First-principles data

PBEsol gives Sn substituting for Sb in Mo5Sb4 (I4/m) (1 in 12) a D(E) averaged from about 0.4 eV below to about 0.4 eV above EF of 0.621 states/eV per atom.
SCAN+rVV10 gives Ti4Ru5Si (P4/mmm) (remark: doubtful: it includes the strain energy of another functional's geometry) a formation energy from the elements of -0.91 eV atom⁻¹.
PBEsol predicts that the (10-10) facet of Ti3Cu4Ge2 (P-62m) (d_slab = 10.6 Å) has a γ_surf of 2.16 J m⁻².
TM gives YSc4 (I4/m) a D(E) averaged from about 0.2 eV below to about 0.2 eV above EF of 1.958 states/eV per atom.
PBEsol gives Zn2ZrTi2SnO10 (Cm) a bulk modulus K of 165 GPa.
LDA gives a Se substitutional on S (Se_S) (next to 5 Cd and 1 Sn) in Cd3SnS4 (P4/mmm) (substituted fraction x = 1/16) (remark: doubtful: it includes the strain energy of another functional's geometry) an energy of substitution of 0.29 eV.
r2SCAN gives a neutral Nb vacancy (V_Nb) (site 2 of 5) in Nb14FePt (P4/mmm) (simulation box of 32 atoms) an average outward displacement of the defect's nearest neighbors of -0.111 Å and a largest atomic shift in the host crystal of 0.114 Å.
SCAN predicts that Y3Zn2Ag (P-3m1) has a D(E) averaged from about 0.4 eV below to about 0.4 eV above EF of 0.733 states/eV per atom.
vdW-DF3-opt1 predicts that a S substitutional on O (S_O) in Y6In2CO (Fm-3m) (substituted fraction x = 1/4) has a D(E) averaged from about 0.4 eV below to about 0.4 eV above EF of 0.419 states/eV per atom.
PBEsol predicts that MgRuO4 (P2/c) has a formation energy from the elements of -1.50 eV atom⁻¹.
N12 predicts that an As substitutional on Se (As_Se) (site 4 of 4) in Mg3Pb4S3Se4 (Cm) (substituted fraction x = 1/12) (remark: doubtful: the moment doesn't fit the electron count, so bands are partly filled on this k-mesh) has a total spin magnetic moment of the cell of 0.555 μB and a largest local spin magnetic moment μ_spin of 0.077 μB.
MS0 predicts that a Bi substitutional on Te (Bi_Te) (site 2 of 6) in CsSiTe3 (Cc) (substituted fraction x = 1/24) (remark: doubtful) has a calculated largest gap near EF of 0.755 eV.
r2SCAN gives the (1 0 0) facet of CaPdBN (P4/nmm) (d_slab = 9.3 Å) an average nearest-neighbour interatomic distance of 1.827 Å, a separation of the film's two opposite outermost atomic planes of 7.575 Å and a minimum interatomic distance of 1.327 Å.
r2SCAN+D3(BJ) predicts that a sheet of PtS2Cl2 (C2/m) (4 layers) has a CBM depth below vacuum of 6.19 eV.
r2SCAN predicts that Ta3Nb2Te4 (Cm) (remark: doubtful: it relaxed to a cell whose proportions differ from the given one's by over 8%) has a V/N of 23.7 Å³ per atom.
r2SCAN predicts that VIr3 (P63/mmc) has a V/N of 13.8 Å³ per atom. In the lab, VIr3 (Pm-3m) shows a volume of 13.83 Å³/atom (diffraction).